Simulation summary

Q: What does DFT (r2SCAN) give for GaAl2PAs2 (space group P3m1) (at 2 GPa)?
A: The calculated VBM–CBM gap is 1.59 eV.

Q: What does DFT (r2SCAN) give for MgIn2TiS6 (space group R3) (on the lattice of MgBi2TiS6)?
A: The calculated VBM–CBM gap is 1.21 eV.

Q: What does LDA (VWN) give for 1T-HfSe2 (space group P-3m1) (+0.8% biaxial strain in the (0001) plane)?
A: The calculated VBM–CBM gap is 0.18 eV.
Experimentally, unstrained HfSe2 (CdI2 type, P-3m1) has a band gap of 1.13 eV (indirect, optical absorption).

Q: What does DFT (LDA) give for 1T-nickel ditelluride (space group P-3m1) ((10-10) biaxial strain, ε = +1.5%)?
A: The calculated VBM–CBM gap is 0.00 eV.
When unstrained NiTe2 (P-3m1) is measured, the band gap is 0 eV (a metal, no gap).

Task: estimate the AM05 result for FeTaO2Se2 (space group P2/m).
Answer: calculated VBM–CBM gap 0.00 eV

Q: What does DFT-PBE give for YLuAsBi (space group R3m)?
A: The calculated VBM–CBM gap is 0.00 eV.

Q: What does GW (G₀W₀@PBE) give for AlCl3 (space group Pm-3m)?
A: The calculated VBM–CBM gap is 2.70 eV.

Task: estimate the HSE06@PBE result for alpha-lithium metaaluminate.
Answer: calculated VBM–CBM gap 8.01 eV

Q: What does DFT-PBEsol give for In2Ga2PAs3 (space group Pm) (remark: doubtful: the gap is so narrow that the bands may be crossed or inverted)?
A: The calculated VBM–CBM gap is 0.08 eV.

Task: estimate the GW (G₀W₀@PBE) result for ordered Hf0.5Ti0.5O2 (space group P-421m).
Answer: calculated VBM–CBM gap 3.82 eV
In the lab, Hf0.5Ti0.5O2 (orthorhombic, Pbcn) shows an optical gap of 3.42 eV (film, annealed, indirect allowed transition, XPS Hf:Ti 0.38:0.62, optical absorption).

Task: estimate the HSE06@PBE result for NaNbO3 (space group R3c).
Answer: calculated VBM–CBM gap 4.57 eV
Measurements on NaNbO3 (Pbcm) find a band gap of 3.26 eV.

Q: What does HSE06@PBE give for NaLiB2F8 (space group Amm2) ((010) biaxial strain, ε = -1%)?
A: The calculated VBM–CBM gap is 10.57 eV.

Q: What does WC give for Sn2ScTaO6 (space group Fm-3m) (constrained to the Sn2FeTaO6 lattice)?
A: The calculated VBM–CBM gap is 1.75 eV.

Q: What does DFT-PBE give for Cd3WS6 (space group Fm-3m)?
A: The calculated VBM–CBM gap is 0.00 eV.

Task: estimate the HSE06@PBE result for BaSrNBr (space group R3m) (+1.2% uniaxial strain parallel to [0001]).
Answer: calculated VBM–CBM gap 2.63 eV

Task: estimate the hybrid DFT (HSE06) result for ordered Si0.5Ge0.5 (space group P63mc) ((11-20) biaxial strain, ε = -3%) (remark: doubtful: the step to a band edge, which was taken from another method's bands, may not hold here).
Answer: calculated VBM–CBM gap 0.20 eV
In experiments on Si0.5Ge0.5 (alloy, amorphous), the optical gap is 1.43 eV (film, hydrogenated a-Si,Ge:H, about 50 at.% Ge, magnetron sputtered, Tauc plot).

Task: estimate the MS2 result for LiAlTe2 (space group I-42d).
Answer: calculated VBM–CBM gap 2.77 eV

Task: estimate the HSE06@PBE result for NaLiBa2As2 (space group P-62m).
Answer: calculated VBM–CBM gap 1.40 eV

Q: What does GW (G₀W₀@PBE) give for ordered Hf0.75Ti0.25O2 (space group P-4m2)?
A: The calculated VBM–CBM gap is 4.04 eV.

Q: What does GFN1-xTB (tight binding) give for carborundum (space group P63mc)?
A: The calculated VBM–CBM gap is 2.28 eV.
Measurements on SiC (α, P63mc) find a band gap of 2.9 eV (indirect, approximate).

Task: estimate the revPBE result for IrNiGe2 (space group Pmn21).
Answer: calculated VBM–CBM gap 0.00 eV

Task: estimate the hybrid DFT (HSE06) result for cadmium(II) telluride ((111) biaxial strain, ε = +2%).
Answer: calculated VBM–CBM gap 1.24 eV
When unstrained CdTe (F-43m) is measured, the band gap is 1.44 eV.

Task: estimate the r2SCAN+D3(BJ) result for ordered InSe0.75S0.25 (space group R3m) ((0001) biaxial strain, ε = -1.6%).
Answer: calculated VBM–CBM gap 0.93 eV

Task: estimate the rev-vdW-DF2 result for Hf3MoS8 (space group P-3m1).
Answer: calculated VBM–CBM gap 0.00 eV

Q: What does DFT-PBEsol give for ordered Si0.5Ge0.375Sn0.125 (space group Pm) ((001) biaxial strain, ε = +2%) (remark: doubtful: the gap is so narrow that the bands may be crossed or inverted)?
A: The calculated VBM–CBM gap is 0.02 eV.

Task: estimate the revPBE result for a 2D form of FeVSe2Te2.
Answer: calculated VBM–CBM gap 0.00 eV

Task: estimate the HSE06+D3(BJ) result for Cd4Hg2SSe5 (space group P3m1).
Answer: calculated VBM–CBM gap 0.72 eV

Task: estimate the DFT-PBEsol result for Sr2ZrSnO6 (space group I4/m) (constrained to the Sr2TiSnO6 lattice).
Answer: calculated VBM–CBM gap 4.72 eV

Q: What does PBE0@PBE give for HfGeSi4N8 (space group I-4)?
A: The calculated VBM–CBM gap is 4.46 eV.

Task: estimate the HSEsol result for BaPbTiSnO6 (space group F-43m) (-1.2% uniaxial strain parallel to [001]).
Answer: calculated VBM–CBM gap 4.29 eV

Q: What does HSE06@PBE give for InGa2P3 (space group P3m1) ((0001) biaxial strain, ε = +1.5%)?
A: The calculated VBM–CBM gap is 1.69 eV.

Q: What does hybrid DFT (HSE06) give for a 2D form of InSbSe2Te?
A: The calculated VBM–CBM gap is 1.09 eV.